First-principles data

Experiment gives AgAlSe2 (I-42d) a volume of 23.83 Å³/atom (diffraction). At the PBEsol level, chalcopyrite silver aluminum selenide shows a V/N of 24 A^3/atom. According to PET-OMAD-S (machine-learned potential), TiMo2 (Fmmm, No. 69) has a V/N of 15 A^3/atom.